Compound, Space group, lab value, Method, Result
NaLiTa₂O₆, R3, -, PBE, crystallographic density D_x 6.931 g cm⁻³; average nearest-neighbour interatomic distance 2.001 Å; lattice constant a 5.398 Å; average nearest-neighbor distance at the 3-coordinate Ta site 1.932 Å
rock-salt NbC, Fm-3m, "density 7.82 g/cm³ (cubic, 298 K), a = 4.47 Å (face centered cubic)", LDA, crystallographic density D_x 8.040 g cm⁻³; average nearest-neighbour interatomic distance 2.213 Å; lattice constant a 4.426 Å; average nearest-neighbor distance at the 6-coordinate Nb site 2.213 Å
ScInN₂, P3m1, -, r2SCAN, crystallographic density D_x 6.459 g cm⁻³; average nearest-neighbour interatomic distance 2.281 Å; lattice constant a 3.257 Å; unit-cell parameter c 15.77 Å
ScAlO₃, Pm-3m, "ScAlO3 (perovskite, Pnma): density 4.28 g/cm³", r2SCAN, crystallographic density D_x 4.238 g cm⁻³; average nearest-neighbour interatomic distance 1.954 Å; lattice constant a 3.609 Å; smallest separation between any aluminum atom and another atom 1.804 Å
wurtzite AlN, P6₃mc, "density 3.26 g/cm³ (hexagonal, theoretical), a = 3.111 Å (wurtzite)", PBEsol, crystallographic density D_x 3.253 g cm⁻³; average nearest-neighbour interatomic distance 1.891 Å; lattice constant a 3.114 Å; unit-cell parameter c 4.984 Å; average nearest-neighbor distance at the 4-coordinate N site 1.894 Å
SbB3N4, Pmm2, -, PBE+D3(BJ), crystallographic density D_x 3.325 g cm⁻³; average nearest-neighbour interatomic distance 1.482 Å; lattice constant a 2.636 Å; cell length b 6.469 Å; unit-cell parameter c 6.156 Å; average nearest-neighbor distance at the 3-coordinate Sb site 2.240 Å
SrMgH₄, P4/mmm, -, PBE, crystallographic density D_x 2.552 g cm⁻³; average nearest-neighbour interatomic distance 2.243 Å; lattice constant a 3.725 Å; unit-cell parameter c 5.438 Å; average nearest-neighbor distance at the 9-coordinate H site 2.461 Å
Cd2SeTe, P-6m2, -, PBE, crystallographic density D_x 6.729 g cm⁻³; average nearest-neighbour interatomic distance 2.960 Å; lattice constant a 4.204 Å; unit-cell parameter c 6.955 Å; average nearest-neighbor distance at the 7-coordinate Cd site 3.030 Å
K2NiF4-type La₂NiO₄, -, "a = 3.855, c = 12.652 Å (K2MgF4 type); La2NiO4 (Fmmm): density 7.02 g/cm³ (powder, 298 K, from literature cell parameters, X-ray density)", PBE, crystallographic density D_x 7.050 g cm⁻³; average nearest-neighbour interatomic distance 2.154 Å; lattice constant a 3.831 Å; unit-cell parameter c 12.86 Å; average nearest-neighbor distance at the 6-coordinate Ni site 2.052 Å
CoPbH3, Cmcm, -, rev-vdW-DF2, crystallographic density D_x 7.897 g cm⁻³; average nearest-neighbour interatomic distance 1.491 Å; lattice constant a 3.284 Å; cell length b 13.91 Å; unit-cell parameter c 4.956 Å; average nearest-neighbor distance at the 3-coordinate Pb site 2.493 Å
Zr₂MoN₃, Immm, -, PBEsol, crystallographic density D_x 7.956 g cm⁻³; average nearest-neighbour interatomic distance 2.216 Å; lattice constant a 3.148 Å; cell length b 4.480 Å; unit-cell parameter c 9.484 Å; average nearest-neighbor distance at the 6-coordinate Mo site 2.239 Å
Na₂PtC₂, P-3m1, "a = 4.503, c = 5.205 Å (powder)", r2SCAN, crystallographic density D_x 4.870 g cm⁻³; average nearest-neighbour interatomic distance 1.957 Å; lattice constant a 4.487 Å; unit-cell parameter c 5.184 Å; average nearest-neighbor distance at the 3-coordinate Na site 2.648 Å